Computed values

We ran DFT (r2SCAN) on Co4Si [I4/m] (-1% [001] uniaxial strain) and found that its unit-cell parameter a is 5.506 Å, its unit cell dimension c is 3.560 Å, its D_calc is 8.119 g/cm^3, its mean nearest-neighbor separation is 2.444 Å, its d_min(Co–first shell) is 2.444 Å and its largest Co–ligand distance in the first coordination shell is 2.502 Å.
We ran DFT (r2SCAN) on ordered HfTa1.5Nb0.5C3 [P-3m1] and found that its unit-cell parameter a is 3.194 Å, its unit cell dimension c is 15.67 Å, its D_calc is 12.77 g/cm^3 and its mean nearest-neighbor separation is 2.246 Å.
When ZrMoS4 [Pmmn] is calculated with r²SCAN+rVV10, the unit-cell parameter a is 3.343 Å, the b-axis length is 12.17 Å, the unit cell dimension c is 5.917 Å, the D_calc is 4.352 g/cm^3 and the mean nearest-neighbor separation is 2.451 Å.
We ran hybrid DFT (HSE06) on O12Sc6W [R-3] and found that its unit-cell parameter a is 9.235 Å, its unit cell dimension c is 8.716 Å, its D_calc is 4.996 g/cm^3, its mean nearest-neighbor separation is 1.989 Å and its mean nearest-neighbour (NN) distance of scandium for a coordination number of 6 is 2.125 Å. Measurements on it find a = 9.326, c = 8.826 Å (diffraction).
We ran DFT (r2SCAN) on Ta2WZn [P4/mmm] and found that its unit-cell parameter a is 3.277 Å, its unit cell dimension c is 6.103 Å, its D_calc is 15.48 g/cm^3, its mean nearest-neighbor separation is 2.773 Å and its mean nearest-neighbour (NN) distance of tantalum for a coordination number of 14 is 2.958 Å.
When AgPtZr4 [P4/mmm] is calculated with DFT (r2SCAN), the unit-cell parameter a is 3.333 Å, the unit cell dimension c is 11.17 Å, the D_calc is 8.936 g/cm^3, the mean nearest-neighbor separation is 2.952 Å and the mean nearest-neighbour (NN) distance of silver for a coordination number of 12 is 3.123 Å.
We ran DFT (r2SCAN) on F3Na3O3W [R3] (+2.4% [0001] uniaxial strain) and found that its unit-cell parameter a is 5.560 Å, its unit cell dimension c is 14.95 Å, its D_calc is 4.453 g/cm^3, its mean nearest-neighbor separation is 2.029 Å, its d_min(W–first shell) is 1.771 Å and its largest W–ligand distance in the first coordination shell is 1.771 Å.
We ran DFT (r2SCAN) on ordered RbGaSi0.5Ge0.5 [Amm2] and found that its unit-cell parameter a is 11.55 Å, its b-axis length is 4.210 Å, its unit cell dimension c is 7.284 Å, its D_calc is 3.856 g/cm^3, its mean nearest-neighbor separation is 2.875 Å and its mean nearest-neighbour (NN) distance of gallium for a coordination number of 3 is 2.429 Å.
When CNNbTa [R3m] is calculated with DFT (r2SCAN), the unit-cell parameter a is 3.144 Å, the unit cell dimension c is 15.47 Å, the D_calc is 11.28 g/cm^3 and the mean nearest-neighbor separation is 2.187 Å.
We ran DFT (r2SCAN) on BiF4Fr2H2Rb [I4/mmm] and found that its unit-cell parameter a is 6.997 Å, its unit cell dimension c is 9.749 Å, its D_calc is 5.694 g/cm^3 and its mean nearest-neighbor separation is 2.528 Å.
We ran DFT (r2SCAN) on Sn3GeO8 [P-4m2] (at 2.5 GPa) and found that its unit-cell parameter a is 3.916 Å, its unit cell dimension c is 9.886 Å, its D_calc is 6.098 g/cm^3, its mean nearest-neighbor separation is 1.971 Å, its d_min(O–first shell) is 1.845 Å and its largest O–ligand distance in the first coordination shell is 2.093 Å.
When BiCsSTe [R3m] is calculated with DFT (PBEsol), the unit-cell parameter a is 4.343 Å, the unit cell dimension c is 25.22 Å, the D_calc is 6.066 g/cm^3 and the mean nearest-neighbor separation is 3.072 Å.
When IrPt10Rh [C2/m] is calculated with DFT (r2SCAN), the unit-cell parameter a is 7.826 Å, the b-axis length is 7.826 Å, the unit cell dimension c is 6.220 Å, the D_calc is 20.63 g/cm^3, the mean nearest-neighbor separation is 2.754 Å and the angle β between the conventional lattice vectors a and c is 108.3 °.
When RhV [Cmmm] is calculated with DFT (r2SCAN), the unit-cell parameter a is 5.736 Å, the b-axis length is 6.692 Å, the unit cell dimension c is 2.788 Å, the D_calc is 9.549 g/cm^3, the mean nearest-neighbor separation is 2.481 Å and the largest V–ligand distance in the first coordination shell is 2.788 Å.
We ran DFT (r2SCAN) on GaPt2SrTi [I-4m2] ((001) biaxial strain, ε = -0.5%) and found that its unit-cell parameter a is 4.148 Å, its unit cell dimension c is 11.63 Å, its D_calc is 9.877 g/cm^3, its mean nearest-neighbor separation is 2.717 Å, its d_min(Ga–first shell) is 2.588 Å and its largest Ga–ligand distance in the first coordination shell is 2.588 Å.
When Cd5Mg2STe6 [R3m] ((0001) biaxial strain, ε = +2.4%) is calculated with hybrid DFT (HSE06), the unit-cell parameter a is 4.664 Å, the unit cell dimension c is 76.44 Å, the D_calc is 4.872 g/cm^3, the mean nearest-neighbor separation is 2.767 Å, the d_min(S–first shell) is 2.433 Å and the largest S–ligand distance in the first coordination shell is 2.755 Å.
We ran DFT (r2SCAN) on Sr2NbO4 [I4/mmm] (at 20 GPa) and found that its unit-cell parameter a is 3.869 Å, its unit cell dimension c is 12.21 Å, its D_calc is 6.035 g/cm^3, its mean nearest-neighbor separation is 2.063 Å, its d_min(Sr–first shell) is 2.291 Å and its largest Sr–ligand distance in the first coordination shell is 2.291 Å.
We ran DFT (r2SCAN) on AlGeO3 [P-31m] and found that its unit-cell parameter a is 4.821 Å, its unit cell dimension c is 5.785 Å, its D_calc is 4.209 g/cm^3 and its mean nearest-neighbor separation is 1.805 Å.
We ran HSE06+D3 on AlISe [C2/m] and found that its unit-cell parameter a is 15.17 Å, its b-axis length is 3.906 Å, its unit cell dimension c is 7.266 Å, its D_calc is 3.781 g/cm^3, its mean nearest-neighbor separation is 2.451 Å and its angle β between the conventional lattice vectors a and c is 108.1 °. Experiment gives AlISe (monoclinic, P21/m) a density of 3.3 g/cm³.
We ran rev-vdW-DF2 on SSeSi [Cmmm] (P = 8 GPa) and found that its unit-cell parameter a is 7.174 Å, its b-axis length is 9.612 Å, its unit cell dimension c is 3.416 Å, its D_calc is 3.923 g/cm^3, its mean nearest-neighbor separation is 2.174 Å and its d_min(Si–first shell) is 2.126 Å. Experiment gives SSeSi (phase not stated) at ambient pressure a density of 2.63 g/cm³ (orthorhombic, shock-synthesised).
When S3Se2TeZr3 [P3m1] ((0001) biaxial strain, ε = -0.8%) is calculated with r²SCAN+D3(BJ), the unit-cell parameter a is 3.722 Å, the unit cell dimension c is 18.47 Å, the D_calc is 4.911 g/cm^3, the mean nearest-neighbor separation is 2.636 Å, the d_min(Se–first shell) is 2.648 Å and the largest Se–ligand distance in the first coordination shell is 2.694 Å.
When zircon-type LuO4V (-1% [110] uniaxial strain) is calculated with DFT (r2SCAN), the unit-cell parameter a is 7.006 Å, the unit cell dimension c is 6.220 Å, the D_calc is 6.308 g/cm^3, the mean nearest-neighbor separation is 1.794 Å, the d_min(O–first shell) is 1.705 Å and the largest O–ligand distance in the first coordination shell is 1.705 Å. Measurements on LuO4V (zircon-type, I41/amd) find a = 7.024, c = 6.229 Å (single crystal, 296 K, single-crystal X-ray diffraction) and a density of 6.266 g/cm³ (single crystal, 296 K, X-ray density, single-crystal X-ray diffraction).
We ran DFT (r2SCAN) on CsCl-type AlCo ((111) biaxial strain, ε = +2%) and found that its unit-cell parameter a is 2.854 Å, its D_calc is 6.142 g/cm^3, its mean nearest-neighbor separation is 2.426 Å, its d_min(Co–first shell) is 2.426 Å, its largest Co–ligand distance in the first coordination shell is 2.486 Å and its lattice strain perpendicular to the (111) planes is -0.788 %. Experiment gives unstrained AlCo (CsCl type, Pm-3m) a = 2.86 Å. Experiment gives unstrained AlCo (Pm-3m) a density of 6.1 g/cm³.
We ran DFT (r2SCAN) on HfIn4Ta [P4/mmm] ((001) biaxial strain, ε = -2%) and found that its unit-cell parameter a is 4.194 Å, its unit cell dimension c is 7.379 Å, its D_calc is 10.48 g/cm^3, its mean nearest-neighbor separation is 2.902 Å, its d_min(Ta–first shell) is 2.965 Å and its largest Ta–ligand distance in the first coordination shell is 3.079 Å.